DFT results

Crystal	Space group	Functional	Atomic volume [Å³/atom]	observed
hexagonal WP (tungsten phosphide)	P-6m2	PBE	14.8	WP (Pnma): volume = 14.39 Å³/atom (diffraction)